Computed values

| Formula | Space group | System | Theory | Bulk elastic modulus [GPa] | measured |
|---|---|---|---|---|---|
| rhombohedral AlCuSe2 | No. 166 | - | PBEsol | 65 | AlCuSe2 (chalcopyrite, I-42d): bulk modulus = 84 GPa |
| B2 RhAl | Pm-3m | - | LDA | 227 | - |
| α-GeTe | No. 160 | pressure: 4.5 GPa | PBEsol | 68 | GeTe (R3m) at ambient pressure: bulk modulus = 49.9 GPa |
| trigonal TaTiCN | No. 156 | - | PBEsol | 305 | - |
| rhombohedral ordered In0.25Al0.75As | No. 160 | - | PBEsol | 67 | - |
| cubic AlAu2Ti | No. 225 | - | PBEsol | 157 | - |
| TlSe-type InTlSe2 | - | - | PBEsol | 30 | - |
| α-Mg | - | pressure: 2 GPa | PBE | 44 | Mg (P63/mmc) at ambient pressure: bulk modulus = 35.4 GPa (isothermal) |
| RuAl | P213 | - | PBEsol | 205 | RuAl (Pm-3m): bulk modulus = 208 GPa (polycrystal, experimental column of Table 8) |
| rock salt SrSe | - | - | PBEsol | 46 | bulk modulus = 46.7 GPa (298 K, isothermal) |
| TaNbC2 | R-3m | - | PET-OMAD-S (machine-learned potential) | 290 | - |
| rhombohedral Ca2NCl | No. 166 | - | PBEsol | 64 | - |
| Y3Ag2Ir | P-3m1 | - | PET-OMAD-S (machine-learned potential) | 92 | - |
| BaScGeH | P-6m2 | - | PET-MAD-S 1.6 (machine-learned potential) | 49 | - |
| orthorhombic TaZrSi | No. 46 | - | PBEsol | 176 | - |
| zinc blende CdS | - | under biaxial strain of +0.75% in the (110) plane | PBEsol | 60 | unstrained CdS (hexagonal, P63mc): bulk modulus = 59 GPa (polycrystal, 293 K) |